Computed values

MACE-MPA-0 (machine-learned potential) gives monoclinic HfW₂TiO₈ (P2/m, monoclinic) (remark: doubtful: it relaxed to a cell whose proportions differ from the given one's by over 8%) an atomic volume of 12.1 Å³ per atom.
DFT (PBE) gives tetragonal Ge₃S₂Se (I4/mmm, tetragonal) an atomic volume of 21.0 Å³ per atom.
DFT (PBEsol) gives NiCuSn (P3m1) an atomic volume of 16.2 Å³ per atom.
LAK predicts that trigonal CaMg₂PBi (P3m1, trigonal) (under biaxial strain of +2.4% in the (112̄0) plane) has an atomic volume of 27.0 Å³ per atom.
PW91 gives monoclinic InGaAl₂As₃Sb (P2₁, monoclinic) (at 4.5 gigapascals) an atomic volume of 25.0 Å³ per atom.
SevenNet-l3i5+D3(BJ) (machine-learned potential) predicts that orthorhombic ordered Sn₀.₂₅Si₀.₇₅O₂ (Cmmm, orthorhombic) has an atomic volume of 8.9 Å³ per atom.
r2SCAN+rVV10 predicts that zinc-blende GeC (F4̄3m, cubic) has an atomic volume of 11.9 Å³ per atom.
When unstrained WN (P-6m2) is measured, the volume is 10.23 Å³/atom (diffraction). SevenNet-l3i5 (machine-learned potential) predicts that hexagonal WN (P6̄m2, hexagonal) (under biaxial strain of -0.8% in the (0001) plane) has an atomic volume of 10.3 Å³ per atom.
DFT (PBE) gives monoclinic Rb₂Y₂S₃O (Pm, monoclinic) an atomic volume of 25.8 Å³ per atom.
GFN1-xTB (tight binding) gives hexagonal ordered W₀.₇₅Mo₀.₂₅S₂ (P6̄m2, hexagonal) an atomic volume of 17.1 Å³ per atom.
PBE+D3(BJ) predicts that Ge2S2TeSe (P3m1) has an atomic volume of 21.6 Å³ per atom.
As measured, Ti (Im-3m) has a volume of 17.68 Å³/atom (298 K, diffraction). DFT (r2SCAN) gives body-centered cubic Ti an atomic volume of 17.2 Å³ per atom.
rev-vdW-DF2 gives trigonal InBNAs (P3m1, trigonal) an atomic volume of 14.9 Å³ per atom.
DFT (r2SCAN) gives Ba3ZrTi2O9 (Pmm2) (at 1.5 GPa) an atomic volume of 13.5 Å³ per atom.
PET-OMAD-S (machine-learned potential) gives orthorhombic Sc₂InAl₃N₆ (Amm2, orthorhombic) an atomic volume of 10.1 Å³ per atom.
DFT (PBE) predicts that orthorhombic YCuNi₄ (Cmmm, orthorhombic) has an atomic volume of 13.8 Å³ per atom.
DFT (r2SCAN) gives monoclinic Mg₄HfSiO₈ (C2/m, monoclinic) (at 8 gigapascals) an atomic volume of 10.1 Å³ per atom.
PET-OMat-S (machine-learned potential) gives rhombohedral PtCoSi₄ (R3̄m, rhombohedral) an atomic volume of 14.5 Å³ per atom.
Experiment gives unstrained Ag (P63/mmc) a volume of 17.81 Å³/atom (diffraction). EAM (force field) gives hcp Ag (under biaxial strain of +0.75% in the (0001) plane) an atomic volume of 17.3 Å³ per atom.
PW91 predicts that hexagonal LuPdGe (P6₃mc, hexagonal) has an atomic volume of 19.3 Å³ per atom.
DFT (PBE) gives InGa3Al2N6 (Cm) (+1% biaxial strain in the (001) plane) an atomic volume of 12.2 Å³ per atom.
DFT (PBEsol) predicts that tetragonal In₂NAs (P4̄m2, tetragonal) has an atomic volume of 21.0 Å³ per atom.
SevenNet-l3i5 (machine-learned potential) gives rhombohedral Bi₂FeNiO₆ (R3, rhombohedral) an atomic volume of 12.8 Å³ per atom.
In experiments on NiHg (P4/mmm), the volume is 13.98 Å³/atom (diffraction). rev-vdW-DF2 predicts that cubic NiHg (Pm3̄m, cubic) has an atomic volume of 15.2 Å³ per atom.
DFT (PBEsol) gives monoclinic Ag₂CuSn (C2/m, monoclinic) (at 0.5 gigapascals) an atomic volume of 17.2 Å³ per atom.
In experiments on Sn (Fd-3m) at ambient pressure, the volume is 34.19 Å³/atom (diffraction). PET-OMAD-S (machine-learned potential) gives α-Sn (Fd3̄m, cubic) (at 2 gigapascals) an atomic volume of 33.2 Å³ per atom.
DFT (LDA) predicts that orthorhombic Mg₂SnSiN₄ (Aem2, orthorhombic) (remark: doubtful: the cell isn't fully relaxed) has an atomic volume of 12.0 Å³ per atom.
PET-MAD-S 1.6 (machine-learned potential) gives L10 CuNi (uniaxial strain ε = +1% along [100]) an atomic volume of 10.9 Å³ per atom.
DFT (PBE) predicts that tetragonal ordered AlAs₀.₅P₀.₅ (P4̄m2, tetragonal) has an atomic volume of 22.1 Å³ per atom.
DFT (LDA) gives EuScAl8 (C2/m) (-1.5% uniaxial strain along [010]) an atomic volume of 18.9 Å³ per atom.
In experiments on CaCuF4 (I4/mcm), the volume is 12.43 Å³/atom (diffraction). CHGNet 0.3.0 (machine-learned potential) predicts that tetragonal CaCuF₄ (I4/mcm, tetragonal) has an atomic volume of 13.1 Å³ per atom.
PET-MAD-S 1.6 (machine-learned potential) predicts that tetragonal In₂AlP₂Sb (I4̄m2, tetragonal) has an atomic volume of 26.5 Å³ per atom.